Simulation summary

We ran PBE+D3(BJ) on ReSTe (No. 186) and found that its density of states N(E) averaged over approximately E_F ± 0.2 eV is 0.775 states/eV per atom, its G_Hill is 33.78 GPa, its Young's modulus (Voigt–Reuss–Hill average) is 84.92 GPa, its single-crystal elastic constant C11 is 143.3 GPa, its single-crystal elastic constant C12 is 27.57 GPa and its single-crystal elastic constant C13 is 34.81 GPa.
When FeRuNi2 (Fm-3m) is calculated with LDA (remark: not the ground state; doubtful), the density of states N(E) averaged over approximately E_F ± 0.2 eV is 1.512 states/eV per atom, the mean Fermi velocity ⟨v_F⟩ is 2.172 10⁵ m/s, the electron spin polarization in an energy window around E_F is -10.05 % and the largest atomic spin magnetic moment is 1.913 μB.
We ran GGA-PBE on dimanganese antimonide (No. 189) and found that its density of states N(E) averaged over approximately E_F ± 0.2 eV is 0.986 states/eV per atom, its electron spin polarization in an energy window around E_F is -69.13 % and its largest atomic spin magnetic moment is 3.086 μB. In the lab, Mn2Sb (P4/nmm) shows an ordered moment of 2.13 μB (single crystal, for Mn, single-crystal neutron diffraction extrapolated to 0 K).
When Ga3SbTe6 (R3m) is calculated with r2SCAN+D3(BJ), the density of states N(E) averaged over approximately E_F ± 0.2 eV is 0.315 states/eV per atom.
We ran PW91 on CsLaTi₂S₆ (No. 187) and found that its density of states N(E) averaged over approximately E_F ± 0.2 eV is 0.256 states/eV per atom.
We ran r²SCAN on LuRu₃C (No. 221) and found that its density of states N(E) averaged over approximately E_F ± 0.2 eV is 0.558 states/eV per atom.
We ran LDA (VWN) on LiLaGeP₂ (No. 47) and found that its density of states N(E) averaged over approximately E_F ± 0.2 eV is 0.302 states/eV per atom.
We ran WC on PdMg4 (Ccce) and found that its density of states N(E) averaged over approximately E_F ± 0.2 eV is 0.406 states/eV per atom.
When Mn₂FeCo (No. 71) ((001) in-plane biaxial strain of +1.6%) is calculated with GGA-PBEsol (remark: doubtful), the density of states N(E) averaged over approximately E_F ± 0.2 eV is 1.340 states/eV per atom, the mean Fermi velocity ⟨v_F⟩ is 2.302 10⁵ m/s, the largest atomic spin magnetic moment is 2.126 μB and the energy relative to the unstrained structure is 6.842 meV per atom.
We ran LDA on InBi (P4/nmm) (+1.5% biaxial strain in the (001) plane, other dimensions held) and found that its density of states N(E) averaged over approximately E_F ± 0.2 eV is 0.302 states/eV per atom.
When CrFeCo2N4 (Cm) (-1% biaxial strain in the (001) plane) is calculated with LDA, the density of states N(E) averaged over approximately E_F ± 0.2 eV is 0.721 states/eV per atom.
When FePtNi₆ (No. 123) is calculated with GGA-PBE, the density of states N(E) averaged over approximately E_F ± 0.2 eV is 1.194 states/eV per atom, the electron spin polarization in an energy window around E_F is -62.20 % and the largest atomic spin magnetic moment is 2.802 μB.
We ran GGA-PBE on γ''-iron mononitride ((001) in-plane biaxial strain of +2.4%) and found that its density of states N(E) averaged over approximately E_F ± 0.2 eV is 0.701 states/eV per atom, its mean Fermi velocity ⟨v_F⟩ is 3.381 10⁵ m/s, its energy relative to the unstrained structure is 8.448 meV per atom and its average in-plane stress (σ_xx + σ_yy)/2 (tensile > 0) is 6.006 GPa.
We ran GGA-PBEsol on PdAg3Cu2Sn2 (Pm) (+1% biaxial strain in the (100) plane) and found that its density of states N(E) averaged over approximately E_F ± 0.2 eV is 0.323 states/eV per atom, its energy relative to the unstrained structure is 1.434 meV per atom and its average in-plane stress (σ_xx + σ_yy)/2 (tensile > 0) is 1.466 GPa.
When SnCd₃Se₃Te (No. 47) is calculated with LDA, the density of states N(E) averaged over approximately E_F ± 0.2 eV is 0.208 states/eV per atom.
We ran GGA-PBE on dimanganese phosphide (No. 189) (ferromagnetic configuration) and found that its density of states N(E) averaged over approximately E_F ± 0.2 eV is 0.876 states/eV per atom, its electron spin polarization in an energy window around E_F is 48.65 % and its largest atomic spin magnetic moment is 2.642 μB. When Mn2P (hexagonal, P-62m) is measured, the ordered moment is 0.02 μB (for Mn, 4.2 K, Mn I site).